Simulation summary

Sr2TiRuO6 (space group P4/mmm), +3% [100] uniaxial strain, lateral dimensions fixed by SevenNet-l3i5 (machine-learned potential) → E_strain 8.927 meV atom⁻¹, axial stress under uniaxial loading (tensile positive) 7.515 GPa
ordered Ge0.5Si2.5N4 (space group R-3m), -1% isotropic strain within the (0001) plane by PET-OMat-S (machine-learned potential) → E_strain 4.085 meV atom⁻¹, avg. in-plane stress (+ = tension) -7.698 GPa
ordered InTe0.25Se0.5S0.25 (space group P3m1) by SevenNet-l3i5+D3(BJ) (machine-learned potential) → Hill-averaged shear modulus GH 10.12 GPa, VRH Young's modulus 26.47 GPa, single-crystal elastic constant C11 52.95 GPa, single-crystal elastic constant C12 26.24 GPa, single-crystal elastic constant C13 10.52 GPa, single-crystal elastic constant C33 26.21 GPa
BaFe2P2O8 (space group P-1) by PBE+U → max. atomic spin moment ms 3.740 Bohr magnetons [observed: BaFe2P2O8 (R-3): ordered moment = 5 μB (for Fe, powder neutron diffraction)]
NaSr2SiCl (space group P4mm) by DFT (PBEsol) → cell volume per atom 42.0 A^3/atom
diindium tritelluride, sheet, at the lattice parameters of Sb2Te3 by SCAN → electron effective mass 0.17 m_0
CaMgH4 (space group P2_1/m), (010) in-plane biaxial strain of -2.25%, no out-of-plane cell relaxation by DFT (PBE) → lowest zone-center optical phonon frequency (negative if imaginary) 112.8 cm⁻¹
Ba2BiTaO6 (space group Amm2) by r2SCAN+rVV10 (remark: doubtful) → directionally averaged hole effective mass (harmonic mean) 0.295 m_0
SnMoSe4 (space group P2/m) by DFT-LDA (remark: doubtful: it includes the strain energy of another functional's geometry) → ΔEf -0.32 eV/atom
GaSbAs2 (space group P-4m2) by DFT (PBEsol) → mass density 5.172 g/cm3, mean nearest-neighbour (NN) spacing 2.550 Å, unit cell dimension a 4.083 Å, cell parameter along the c axis 6.572 Å, average Sb-site bond length (4 nearest neighbors) 2.785 Å
CaZn2P2 (space group P-3m1), -3% biaxial strain in the (10-10) plane by MACE-MPA-0+D3(BJ) (machine-learned potential) (remark: without LO-TO splitting) → highest phonon wavenumber at q = 0 (without LO–TO splitting) 318 cm⁻¹
TiSnTeSSe2, sheet, biaxially strained in plane by +0.5% by rSCAN → electron affinity χ 5.66 eV
Ge2C3 (space group R3m), at the lattice parameters of Si2C3 by DFT (PBEsol) → mean density of states in a window of roughly ±0.2 eV centred on EF 0.167 states/eV per atom
tantalum(V) oxide (space group I4/mmm), under an applied pressure of 10 GPa by DFT (PBEsol) → computed Eg^dir 1.844 eV [observed: Ta2O5 (Amm2) at ambient pressure: band gap = 4.0 eV (powder, diffuse reflectance)]
CdIn2S4 (space group Aem2) by TPSS (remark: doubtful: it includes the strain energy of another functional's geometry) → ΔEf -0.56 eV/atom
Ta2MoCd (space group Fm-3m) by DFT (PBEsol) → lowest zone-center optical phonon frequency (negative if imaginary) 115.4 cm⁻¹
LaPd2Ge2 (space group I4/mmm) by PET-MAD-S 1.6 (machine-learned potential) → cell volume per atom 19.3 A^3/atom
wurtzite zinc(II) oxide, +0.8% uniaxial strain parallel to [1-100] by MACE-MPA-0 (machine-learned potential) → cell volume per atom 12.4 A^3/atom [observed: unstrained ZnO (P63mc): volume = 11.90 Å³/atom (298 K, diffraction)]
ordered Cd0.5Hg0.5S0.5Se0.5 (space group Pmm2) by DFT (PBEsol) → cell volume per atom 26.7 A^3/atom
CuZnS2 (space group Pmc21) by DFT (PBEsol) (remark: doubtful: it includes the strain energy of another functional's geometry) → ΔEf -0.45 eV/atom
V2AgO4 (space group I41/amd), spins alternating (001) planes by DFT (PBE) → mean density of states in a window of roughly ±0.4 eV centred on EF 0.816 states/eV per atom, max. atomic spin moment ms 1.309 Bohr magnetons, energy difference E − EFM (reference initialized as FM) 40.56 meV per V atom
L12 NiPt3 (space group Pm-3m) by DFT (PBEsol) (remark: doubtful: it includes the strain energy of another functional's geometry) → ΔEf -0.04 eV/atom
zinc-blende Si0.5Ge0.5, +1.2% isotropic strain within the (110) plane by PET-OMAD-S (machine-learned potential) (remark: without LO-TO splitting) → highest phonon wavenumber at q = 0 (without LO–TO splitting) 397 cm⁻¹ [observed: Si0.5Ge0.5 (diamond-type random alloy, Fd-3m): highest zone-centre phonon = 490 cm⁻¹ (film, 300 K, Raman scattering)]
Ba2CuSe3 (space group P-6) by PET-OMat-S (machine-learned potential) → cell volume per atom 40.5 A^3/atom